First-principles data

Compound; Symmetry; Case; Method; Remark; Cell volume per atom [Å^3/atom]; experiment
Fr3RbCu4; Pmmm; +0.5% biaxial strain in the (001) plane; r2SCAN+rVV10+SOC; -; 37.6; -
BaCrS2O8; R-3; -; MACE-MPA-0 (machine-learned potential); -; 13.9; -
Ca3MgO; Pm-3m, No. 221; -; HSEsol+SOC; -; 23.9; -
Ba3FeMn2O9; P3m1, No. 156; (0001) biaxial strain, ε = -1.5%; MACE-MPA-0 (machine-learned potential); doubtful; 12.7; -
zircon-type LuVO4; I41/amd; +3% biaxial strain in the (001) plane; PET-MAD-S 1.6 (machine-learned potential); -; 13.3; unstrained LuVO4 (I41/amd): volume = 12.80 Å³/atom (298 K, diffraction)
CRe2Si2Y2; C2/m, No. 12; under an applied pressure of 9 GPa; r²SCAN; -; 16.2; -
alpha-TeO2; P41212; +2% biaxial strain in the (001) plane; HSE06; -; 15.7; unstrained TeO2 (P41212): volume = 14.70 Å³/atom (diffraction)
AlCoRuW; Pmmm, No. 47; -; HSE06; -; 13.6; -
LuPdAl; Pnma; -1.5% uniaxial strain along [001]; r²SCAN; -; 18.8; -
C14H8Se2; P21/c; -; HSE06+D3(BJ); -; 11.4; volume = 12.07 Å³/atom (298 K, diffraction)
PbSe3SnZn; P3m1, No. 156; -; PET-OMat-S (machine-learned potential); doubtful: it relaxed to a cell whose proportions differ from the given one's by over 8%; 27.1; -
Al4Co2CuNi; R-3m, No. 166; -; r²SCAN; -; 11.8; -